Calculated properties

With rVV10, we obtain for Al3Ga3P5As in No. 1 (remark: doubtful: it includes the strain energy of another functional's geometry) a mixing enthalpy with respect to C2 Ga6P5As and C2 Al6P5As of 2.680 meV per atom. Calculations on a neutral vacant Ag site (next to 6 Ag and 6 Pd) in Pd2Ag5 in No. 2 (simulation box of 28 atoms) with r2SCAN+SOC yield a density of states within about 0.4 eV of the Fermi energy of 0.276 states/eV per atom. Calculations on La2Pd2Si3Ge in No. 38 with DFT-r2SCAN yield a density of states within about 0.4 eV of the Fermi energy of 0.365 states/eV per atom and a mixing enthalpy with respect to Cmcm LaPdGe2 and Cmcm LaPdSi2 of -11.08 meV per atom. Calculations on Cd2SiGeO6 in No. 146 with AM05 yield a mixing enthalpy with respect to R-3 CdSiO3 and R-3 CdGeO3 of 5.253 meV per atom. With BEEF-vdW, we obtain for the (110) surface of Nb4Mn5Al in P4/mmm (8.6 Å film) a work function φ of 4.62 eV. Calculations on Pd incorporated on the Cu sublattice in delafossite CuAlO2 in No. 166 (1/16 substitution) with DFT-r2SCAN yield an energy of substitution of 0.69 eV. Calculations on Y3ScPd8Cu4 in No. 71 with BEEF-vdW yield a calculated electronic band gap of 0.00 eV. Calculations on the (11-20) surface of IrCo3Ni2 in No. 156 (7.7-Å-thick slab) with HISS yield a work function φ of 4.25 eV. With RS-DDH, we obtain for 4H-SnS2 in No. 186 a calculated largest eigenvalue gap in the neighborhood of the Fermi level of 2.271 eV and a calculated highest occupied to lowest unoccupied eigenvalue gap of 2.271 eV. When it is measured, the band gap is 2.22 eV (4-layer polytype, optical absorption). Calculations on WMo3Se6Te2 in No. 25 with HSE06+D3(BJ) yield a calculated largest eigenvalue gap in the neighborhood of the Fermi level of 1.102 eV and a calculated highest occupied to lowest unoccupied eigenvalue gap of 1.102 eV. Calculations on the (010) surface of SrHOBr in No. 12 (6.4-Å-thick slab) with MACE-MPA-0+D3(BJ) (machine-learned potential) yield a surface energy γ of 0.57 J/m^2. Calculations on Pt incorporated on the Ni sublattice (site 3 of 3) in MoNi5 in No. 65 (1/30 substitution) with DFT-r2SCAN yield a density of states within about 0.4 eV of the Fermi energy of 1.020 states/eV per atom. With DFT-r2SCAN, we obtain for Al substituting for Ga in Hf2GaAs3 in P-4m2 (1 in 8) a unit cell dimension a of 3.669 angstrom, a cell length c of 8.244 angstrom, a ⟨d_NN⟩ (dopant site, 8-fold coordination) of 2.745 angstrom and a lattice volume change on a per-atom basis of 0.064 %. With DFT-r2SCAN, we obtain for Cd incorporated on the Sc sublattice in Sc4AlN5 in No. 87 (1/12 substitution) a unit cell dimension a of 7.013 angstrom, a cell length c of 4.474 angstrom, a ⟨d_NN⟩ (dopant site, 6-fold coordination) of 2.346 angstrom and a lattice volume change on a per-atom basis of 1.028 %. Calculations on a neutral Hf-on-Sb antisite in Hf2CSb in P63/mmc (32-atom cell) with DFT-r2SCAN yield an average nearest-neighbor outward relaxation at the defect site of 0.040 angstrom and a max. displacement of host atoms of 0.079 angstrom. With OFR2, we obtain for WMoIrAg in No. 51 a density of states within about 0.2 eV of the Fermi energy of 0.583 states/eV per atom. With HSEsol, we obtain for the (10-10) surface of BaIrO3 in No. 186 (9.9-Å-thick slab) (remark: doubtful: it includes the strain energy of another functional's geometry) a surface energy γ of 0.49 J/m^2. With DFT (LDA), we obtain for neutral interstitial N in Y4GaN3 in No. 194 (pure-element reservoirs, 48-atom supercell) (remark: doubtful: it includes the strain energy of another functional's geometry) a defect formation enthalpy ΔH_f of -0.74 eV. With DFT-r2SCAN, we obtain for Fe2BiSbO8 in Immm (remark: not the ground state) an average distance d_avg from Sb to the 6 nearest atoms of 1.998 angstrom. With PET-OMAD-S (machine-learned potential), we obtain for HfPdSi2 in No. 26 a ΔE_f of -0.55 eV per atom. With DFT-PBEsol, we obtain for SrAu2Sn2 in P21/m a bulk modulus B of 71 GPa. With DFT-PBEsol, we obtain for the (10-10) surface of LaPdGa in No. 189 (18.6-Å-thick slab) a density of states within about 0.2 eV of the Fermi energy of 0.712 states/eV per atom. Calculations on Hf5ScRu4Ga2 in No. 139 with rev-vdW-DF2 yield a density of states within about 0.4 eV of the Fermi energy of 0.497 states/eV per atom. Calculations on Ta incorporated on the W sublattice (site 1 of 2) in NbW2MoS8 in No. 1 (1/6 substitution) with rVV10 yield a density of states within about 0.4 eV of the Fermi energy of 0.350 states/eV per atom.